First-principles data

* Sn$_{3}$TaC (Pm-3m, cubic): r2SCAN frequency of the lowest Γ-point optical mode (negative values denote imaginary frequencies) -51.65 cm-1
* NiSbTe (Pmn2$_{1}$, orthorhombic): AM05 cell volume per atom 21.3 A^3/atom
* Mg2ZrGeN4 (Pmn21): r2SCAN CBM effective mass 0.92 m_0
* SrCuSF (P4/nmm, tetragonal): PBE0 computed energy band gap 3.61 eV; vs lab value: band gap = 3.1 eV
* HfTiMo$_{2}$N$_{4}$ (P2/m, monoclinic): PET-MAD-S 1.6 (machine-learned potential) (remark: without LO-TO splitting) top zone-centre optical mode 576 cm-1
* ZnLaNi2As2 (P-3m1): r²SCAN+rVV10 DOS within ~0.2 eV of E$_{F}$ 0.593 states/eV per atom
* Ac$_{4}$N$_{2}$Se$_{3}$ (C2/m, monoclinic): TM cell volume per atom 27.7 A^3/atom
* MgZr$_{3}$Pt$_{2}$AgAl$_{2}$ (Amm2, orthorhombic): PBEsol Debye temperature derived from elastic moduli 326.5 K
* TiMoSi (Fmmm, orthorhombic), in the ZrMoSi lattice: LDA DOS within ~0.2 eV of E$_{F}$ 1.019 states/eV per atom
* Y$_{3}$BiS$_{4}$Se$_{2}$ (Pm, monoclinic): rVV10 bulk modulus K 35 GPa
* CdAl4As4Se (R3m): LDA CBM effective mass 0.10 m_0
* hcp titanium: HISS cell volume per atom 17.1 A^3/atom; vs lab value: volume = 17.64 Å³/atom (diffraction)
* Ti$_{4}$AlSiC$_{2}$ (P-6m2, hexagonal): PBEsol computed energy band gap 0.00 eV
* MgAu$_{2}$Al (P4/mmm, tetragonal): PBEsol formation energy per atom -0.50 eV atom⁻¹
* Hf2ZrGa3 (Cmmm), +2.25% biaxial strain in the (001) plane: r²SCAN+SOC DOS within ~0.2 eV of E$_{F}$ 0.650 states/eV per atom, ΔE vs. the undeformed cell 10.20 meV per atom, average in-plane stress (tensile positive) 3.884 GPa
* Ca$_{2}$AgCd (Fm-3m, cubic): PBEsol DOS within ~0.2 eV of E$_{F}$ 0.791 states/eV per atom, ⟨v$_{F}$⟩ 5.786 10⁵ m/s, polycrystalline shear modulus in the Voigt-Reuss-Hill approximation 17.47 GPa, VRH Young's modulus 45.61 GPa, elastic stiffness constant C$_{11}$ 53.35 GPa, elastic stiffness constant C$_{12}$ 31.86 GPa
* NaLi$_{2}$MoF$_{6}$ (R-3, rhombohedral), uniaxial ε_[0001] = +3%, ε$_{⊥}$ = 0: LC-ωPBE highest spin magnetic moment among all atomic sites 2.046 Bohr magnetons, ΔE vs. the undeformed cell 3.579 meV per atom, uniaxial stress σ (positive in tension) 3.030 GPa
* SnSiGe2 (Pm): HSE06 cell volume per atom 25.0 A^3/atom
* TiIrZnAl (F-43m): PBEsol frequency of the lowest Γ-point optical mode (negative values denote imaginary frequencies) 123.6 cm-1, Tr(κ$_{L}$)/3 at room temperature 7.359 W/(m K), average lattice thermal conductivity of the isotopically pure crystal at room temperature 7.522 W/(m K)
* AlIn3P3As (Pm): PBEsol (remark: without LO-TO splitting) top zone-centre optical mode 400 cm-1
* TiW2Al2 (P4/mbm): HSE06 frequency of the lowest Γ-point optical mode (negative values denote imaginary frequencies) 76.40 cm-1
* BaYAg$_{2}$ (P4/mmm, tetragonal): r2SCAN a-axis lattice constant 3.797 Å, unit cell dimension c 7.842 Å, volumetric mass density 6.492 g/cm^3, mean nearest-neighbour distance 3.200 Å, average nearest-neighbor distance around Ag (CN = 5) 3.083 Å
* Y$_{3}$InO (Pm-3m, cubic): SG4 frequency of the lowest Γ-point optical mode (negative values denote imaginary frequencies) 115.3 cm-1
* PdAu4Sn (C2/m): LDA formation energy per atom -0.12 eV atom⁻¹